tetragonal KMnP (P4/nmm, tetragonal), -3% (001) biaxial strain by DFT-LDA (remark: not the ground state) -> density of states within about 0.2 eV of the Fermi level 0.659 states/eV per atom, spin polarisation near the Fermi level -30.90 %, largest spin moment on one atom 1.619 μB [measured: unstrained KMnP (P4/nmm): ordered moment = 3.96 μB (powder, for Mn, 12 K, neutron diffraction)]
hexagonal TiTaN2 (P-6m2, hexagonal), at a pressure of 4 GPa by WC -> density of states within about 0.2 eV of the Fermi level 0.421 states/eV per atom, mean Fermi velocity 3.993 10⁵ m/s
orthorhombic LiNb2O5 (Cmmm, orthorhombic), [010] axis strained uniaxially by +2.25% by optB88-vdW -> density of states within about 0.2 eV of the Fermi level 0.232 states/eV per atom, energy relative to the unstrained cell 5.201 meV/atom, uniaxial stress, positive in tension 5.286 GPa
trigonal Nb2VN3 (P-3m1, trigonal), at a pressure of 6 GPa by r²SCAN -> density of states within about 0.2 eV of the Fermi level 0.568 states/eV per atom
tetragonal Cs2AgGaCl6 (P4/mmm, tetragonal), at a pressure of 4 GPa by GGA-PBEsol -> density of states within about 0.2 eV of the Fermi level 0.102 states/eV per atom
Zr2VRu3Si3 (Amm2) by GGA-PBEsol -> density of states within about 0.2 eV of the Fermi level 0.630 states/eV per atom, spin polarisation near the Fermi level 13.51 %, largest spin moment on one atom 0.841 μB
AgCu2Al3 (P2/m), +2.25% shear strain between [100] and [010] by r²SCAN -> density of states within about 0.2 eV of the Fermi level 0.292 states/eV per atom, energy relative to the unstrained cell 0.815 meV/atom, shear stress 0.820 GPa
tetragonal SrSnSi2 (P4/mmm, tetragonal), at a pressure of 0.5 GPa by r²SCAN (remark: doubtful) -> density of states within about 0.2 eV of the Fermi level 0.488 states/eV per atom, mean Fermi velocity 5.813 10⁵ m/s
PtFeNi6 (Fm-3m), +1.5% biaxial strain in the (001) plane, other dimensions held by GGA-PBEsol -> density of states within about 0.2 eV of the Fermi level 1.179 states/eV per atom, spin polarisation near the Fermi level -69.28 %, largest spin moment on one atom 2.995 μB, mean in-plane stress, positive in tension 7.016 GPa
rhombohedral Co3PtGeSi3 (R3, rhombohedral) by RPBE -> density of states within about 0.2 eV of the Fermi level 0.464 states/eV per atom
ferrite (iron) by rev-vdW-DF2 -> density of states within about 0.2 eV of the Fermi level 0.976 states/eV per atom, mean Fermi velocity 4.061 10⁵ m/s, spin polarisation near the Fermi level 44.39 %, shear modulus (Hill average) 94.44 GPa, Young's modulus (Hill average) 246.1 GPa, elastic constant C11 303.0 GPa [measured: shear modulus = 81.6 GPa (bcc), Young's modulus = 210 GPa (α, 293 K), C11 = 237 GPa (bcc, 250 K)]
cubic gold (Fm-3m, cubic) by LDA (VWN) -> density of states within about 0.2 eV of the Fermi level 0.289 states/eV per atom, mean Fermi velocity 13.25 10⁵ m/s